First-principles data

We ran HSE06 on the yttrium oxide Y3O (P6_322) (remark: doubtful: it includes the strain energy of another functional's geometry) and found that its formation energy is -1.43 eV per atom.
When intermetallic Hf2V2W3 (R-3m) is calculated with SevenNet-0 (machine-learned potential), the formation energy is -0.04 eV per atom.
We ran LDA on ordered AgIn0.5Ga0.5Se2 (I-42m) and found that its formation energy is -0.36 eV per atom.
We ran SCAN+rVV10 on AsF2S2Sb (Pmn2_1) and found that its formation energy is -1.12 eV per atom.
We ran optPBE-vdW on α-Cl2Mg (R-3m) and found that its formation energy is -2.13 eV per atom. As measured, it has a formation enthalpy of -2.217 eV/atom (298 K, reviewed thermochemical data).
When intermetallic ZrSc7Sn4 (I-42m) is calculated with SOGGA, the formation energy is -0.63 eV per atom.
When LiTiPtAl (F-43m) is calculated with GGA-PBEsol, the formation energy is -0.86 eV per atom.
When the magnesium tantalum oxide MgTa2O6 (Imm2) is calculated with LDA (remark: doubtful: it includes the strain energy of another functional's geometry), the formation energy is -3.18 eV per atom.